First-principles data

SevenNet-l3i5+D3(BJ) (machine-learned potential) run on trigonal TiO2 (P3_221, no. 154) finished: formation energy = -2.9 eV/atom; vs experiment: TiO2 (rutile, P42/mnm): formation enthalpy = -218 kcal/mol (298 K)
DFT (r2SCAN) run on tetragonal TaNbS5 (I4mm, no. 107) finished: lattice constant a = 6.479 Å, lattice constant c = 11.37 Å, density = 3.021 g/cm³, mean distance to the nearest neighbour = 2.321 Å
DFT-PBEsol run on WSnO4 (Pnna) finished: lattice constant a = 5.580 Å, lattice constant b = 11.74 Å, lattice constant c = 4.981 Å, density = 7.459 g/cm³, mean distance to the nearest neighbour = 1.912 Å, shortest distance from Sn to its first shell of neighbours = 2.190 Å; vs experiment: a = 5.627, b = 11.649, c = 4.997 Å (diffraction, on the paper's own axes)
DFT-PBEsol run on rhombohedral TeO3 (R-3c, no. 167), (0001) biaxial strain, ε = -1.5% finished: static dielectric constant = 14